DFT results

When Na2In3Ge [Cm, #8] is calculated with r²SCAN, the atomic volume is 26 Å³ per atom.
When Mg3Pd2Ga4 [C2/m, #12] is calculated with r²SCAN, the atomic volume is 17 Å³ per atom.
When Na5W14O44 [P-1] is calculated with r²SCAN+U, the atomic volume is 13 Å³ per atom.
We ran r²SCAN+rVV10 on Rb2LiLuCl6 [Fm-3m, #225] and found that its atomic volume is 26 Å³ per atom.
We ran r²SCAN on La4Ir2Au [Pnma] and found that its atomic volume is 29 Å³ per atom.
When GdIr3B2 [P6/mmm] is calculated with r²SCAN, the atomic volume is 13 Å³ per atom.
When Ta4BTe5 [C2/m, #12] is calculated with r²SCAN, the atomic volume is 23 Å³ per atom.
When CsTlFe2Cl6 [C2/c] is calculated with r²SCAN+U+rVV10, the atomic volume is 30 Å³ per atom.
We ran r²SCAN+rVV10 on Cs8O3Br2 [C2/m, #12] and found that its atomic volume is 40 Å³ per atom.
When LiSrIn [Imma] is calculated with r²SCAN, the atomic volume is 28 Å³ per atom.
When BaLaCuTeSe2 [Pnma] is calculated with r²SCAN+rVV10, the atomic volume is 28 Å³ per atom.
When AgAu3Zn8 [Fmmm] is calculated with r²SCAN, the atomic volume is 17 Å³ per atom.
We ran r²SCAN+U on AcGaNpO6 [P312, #149] and found that its atomic volume is 15 Å³ per atom.
We ran r²SCAN+rVV10 on C14H16N2O8Zn [P-1, #2] and found that its atomic volume is 9 Å³ per atom. In the lab, it shows a volume of 9.07 Å³/atom (223 K, diffraction).
We ran r²SCAN on La3IrGa3Sn2 [P-62m, #189] and found that its atomic volume is 25 Å³ per atom.
We ran r²SCAN on La3NiPt2 [Pnma] and found that its atomic volume is 25 Å³ per atom.